Simulation summary

Tl2WCl6(111) (Fm-3m, #225), 17.4 Å thick / DFT-LDA / density of electronic states g(E) within roughly 0.2 eV on either side of the Fermi level: 1.202 states/eV per atom
InAlSeTe (P3m1, #156), 2D slab, 2-layer-thick film / PBE0@PBE (remark: doubtful) / ionisation energy: 5.41 eV
LiSbSe2 (R-3m, #166), neutral vacant selenium site (Va_Se), calculated in a cell of 28 atoms / PBE0@PBE / calculated widest DOS gap near the Fermi level E_F: 1.584 eV / calculated ε(lowest unoccupied) − ε(highest occupied): 1.584 eV
LaNiSi (I41md, #109), neutral vacant lanthanum site (Va_La), relative to the pure elements, supercell of 30 atoms / PET-OMat-S (machine-learned potential) / energy of formation: 3.93 eV
SnPbGe2 (Pm, #6) / r2SCAN meta-GGA / average distance from Pb to its 4 nearest neighbors: 2.819 Å
Sn2Sb2Se5(010) (Cm, #8), 5.9 Å thick / DFT (PBE) / ionisation energy: 4.79 eV
As4S2Se2Br3Cl (Pm, #6) / MACE-MPA-0+D3(BJ) (machine-learned potential) / volume: 26.5 A^3/atom
PtTe (R-3m, #166), antimony substituting for tellurium (Sb_Te), +1% (0001) epitaxial strain, dopant fraction 1/14 / DFT (PBEsol) / density of electronic states g(E) within roughly 0.4 eV on either side of the Fermi level: 0.450 states/eV per atom
Sc2Hf2Cu3Ag (I4mm, #107) / rev-vdW-DF2 / calculated VBM–CBM gap: 0.00 eV
LaAgO2 (R-3m), (11-20) surface, 7.6 Å film / PBE+D3 / calculated VBM–CBM gap: 2.50 eV
GeSb2Se2Te2 (R3m), sheet, 1 layer / rVV10 / CBM effective mass: 0.10 m_0
InAl2AsBi2(010) (Cm, #8), 6.7 Å thick / DFT (PBEsol) (remark: doubtful: it includes the strain energy of another functional's geometry) / specific surface energy: 0.52 J/m²
lutetium fluoride(11-20) (P-3m1, #164), 5.8 Å thick / DFT (PBE) (remark: doubtful) / calculated smallest valence-to-conduction band gap at the same k-point: 5.951 eV
rutile MgF2 (P42/mnm), (110) surface, 13.1 Å film / PET-OMat-S (machine-learned potential) / specific surface energy: 0.63 J/m²
rock salt lead selenide (Fm-3m, #225), neutral vacant lead site (Va_Pb), calculated in a cell of 32 atoms / DFT (PBEsol) (remark: doubtful) / total magnetization of the cell: 0.000 Bohr magnetons
carbon(10-11) (R-3, #148), 10.3-Å-thick slab passivated with hydrogen / HSE06@PBE / calculated smallest valence-to-conduction band gap at the same k-point: 5.059 eV [measured: bulk C (diamond, Fd-3m): smallest direct gap = 7.4 eV (300 K)]
δ-TiCu (P4/mmm) / r2SCAN meta-GGA / a: 2.731 Å / length of lattice vector c: 3.760 Å [measured: a = 3.14, c = 2.856 Å (diffraction)]
MnPd2Li (Fm-3m, #225), tin substituting for lithium (Sn_Li), sublattice concentration 1/8 / DFT (PBEsol) / a: 6.056 Å / average distance from the dopant site to its 8 nearest neighbors: 2.682 Å / relative change in volume per atom: 2.106 %
InAl2BP4(11-20) (P3m1, #156), 3.8 Å thick / DFT (PBEsol) / specific surface energy: 0.44 J/m²
Ga2SeS (R3m), sheet, 3 layers / PBEsol+D3(BJ) (remark: doubtful) / ionisation energy: 5.17 eV
bcc potassium / WC / density of electronic states g(E) within roughly 0.2 eV on either side of the Fermi level: 0.731 states/eV per atom / average v_F: 8.452 10⁵ m/s
La2Ni4SiGe3 (Amm2, #38) / PET-OMat-S (machine-learned potential) / transverse acoustic velocity v_T in polycrystalline form: 2.463 km/s / Debye characteristic temperature from elastic data: 317.8 K
Ge7C (P3m1, #156), silicon substituting for germanium (Si_Ge) (site 5 of 7), sublattice concentration 1/28 / rev-vdW-DF2 (remark: doubtful: it includes the strain energy of another functional's geometry) / energy of substitution: -0.36 eV
2H-cadmium iodide / PBEsol+D3(BJ) / volume: 33.1 A^3/atom [measured: CdI2 (P3m1): volume = 35.45 Å³/atom (diffraction)]
Ni3Sn(100) (Pmmn, #59), 6.3 Å thick / r2SCAN meta-GGA (remark: doubtful) / density of electronic states g(E) within roughly 0.2 eV on either side of the Fermi level: 1.113 states/eV per atom
Al8C3Ge3 (Cm, #8) / PET-MAD-S 1.6 (machine-learned potential) / maximum phonon frequency at Γ (simulation cell): 766.7 cm-1
sodium tetrafluoroaurate (I4/mcm, #140), tin substituting for gold (Sn_Au), sublattice concentration 1/4 / DFT (PBE) / a: 5.699 Å / length of lattice vector c: 11.05 Å / average distance from the dopant site to its 4 nearest neighbors: 1.999 Å / relative change in volume per atom: 0.561 %
Hg2SSe(11-20) (P3m1, #156), 6.5 Å thick / DFT (PBE) / calculated VBM–CBM gap: 1.20 eV
Hf3ZrSe8 (C2/m), sheet, 1 layer / DFT-LDA / ionisation energy: 5.72 eV
β-beryllium oxide(001), 12.1 Å thick / DFT (PBEsol) / ionisation energy: 7.02 eV
sulfur (P3221, #154) / PBE+D3(BJ) / direction-averaged hole mass m_h (harmonic mean): 0.762 m_0
FeTeS (Pmn21) / LDA (VWN) (remark: doubtful: it includes the strain energy of another functional's geometry) / mixing energy relative to FeTe2 and FeS2 in the Pnnm structure: 95.67 meV per atom